First-principles data

Crystal, Symmetry, System, experimental value, Functional, Remark, Result
scandium aluminate, R3m, uniaxial strain ∥ [11-20]: +1%, -, GGA-PBEsol, -, hole conductivity effective mass (directional harmonic mean) 0.876 mₑ; strain energy Es 0.634 meV/atom; σ_uniaxial (tensile > 0) 2.101 GPa
ScBaPI2, P-6m2, 6 GPa, -, r²SCAN, -, hole conductivity effective mass (directional harmonic mean) 0.248 mₑ
Ge3Sn3N8, R-3m, +1% (11-20) biaxial strain, -, rSCAN, -, hole conductivity effective mass (directional harmonic mean) 0.713 mₑ
SiCO4, C222_1, uniaxial strain ∥ [001]: -3.6%, -, GGA-PBEsol, -, hole conductivity effective mass (directional harmonic mean) 1.892 mₑ; strain energy Es 4.608 meV/atom; σ_uniaxial (tensile > 0) -3.539 GPa
LiO3Cl, Pnma, -, -, r²SCAN, -, hole conductivity effective mass (directional harmonic mean) 2.328 mₑ
Al4P3As, R3m, sheared by +3% between the [0001] and [11-20] axes, -, GGA-PBE, -, hole conductivity effective mass (directional harmonic mean) 0.338 mₑ; strain energy Es 2.407 meV/atom; shear stress 1.197 GPa
cubic cesium lead tribromide, Pm-3m, uniaxial strain ∥ [110]: +2.4%, unstrained CsPbBr3 (Pnma): hole mass = 0.26 m_e (angle-resolved photoelectron spectroscopy), GGA-PBEsol, -, hole conductivity effective mass (directional harmonic mean) 0.138 mₑ; strain energy Es 1.009 meV/atom; σ_uniaxial (tensile > 0) 0.348 GPa
HfGeSiN4, Pm, -, -, GLLB-SC, -, hole conductivity effective mass (directional harmonic mean) 1.587 mₑ
CsNaCl2 (cesium sodium chloride), Cmcm, -, -, r²SCAN, -, hole conductivity effective mass (directional harmonic mean) 1.537 mₑ
Mo4SSe7, Pm, -1.5% (001) biaxial strain, -, GFN1-xTB (tight binding), doubtful: it relaxed to a cell whose proportions differ from the given one's by over 8%, hole conductivity effective mass (directional harmonic mean) 1.331 mₑ; strain energy Es 4.459 meV/atom; mean in-plane normal stress in the tension-positive convention -2.455 GPa
HfPtS4 (hafnium platinum sulfide), P2/m, uniaxial strain ∥ [100]: +1.5%, -, optB88-vdW, -, hole conductivity effective mass (directional harmonic mean) 0.602 mₑ
ScPb2NbO6 (scandium lead niobium oxide), Amm2, -, -, LAK, -, hole conductivity effective mass (directional harmonic mean) 0.694 mₑ
Li5PS4Cl2, Amm2, "+1% biaxial strain in the (001) plane, other dimensions held", -, GLLB-SC, -, hole conductivity effective mass (directional harmonic mean) 1.716 mₑ
AlGa3N4 (aluminum gallium nitride), P-43m, using the Sc3AlN4 cell parameters, -, WC, -, hole conductivity effective mass (directional harmonic mean) 0.280 mₑ
BaZrSi2O7, Imma, -, -, GGA-PBE, -, hole conductivity effective mass (directional harmonic mean) 1.133 mₑ
GaTe, -, "sheet, -1% biaxial strain in its plane", -, DFT-LDA, -, hole conductivity effective mass (directional harmonic mean) 0.328 mₑ